## monoclinic GaNbO<sub>4</sub> (C2/m), hole transport
r2SCAN + SOC results
maximum PF/τ at 300 K: 20 ×10¹⁰ W/(m K² s)
maximum PF/τ at 600 K: 35 ×10¹⁰ W/(m K² s)
maximum PF/τ at 900 K: 42 ×10¹⁰ W/(m K² s)

## trigonal Ba<sub>3</sub>MgNb<sub>2</sub>O<sub>9</sub> (P-3m1)
r2SCAN meta-GGA results
remark: without LO-TO splitting
top zone-centre optical mode: 786 cm-1
experiment: highest zone-centre phonon = 789 cm⁻¹ (Raman spectroscopy)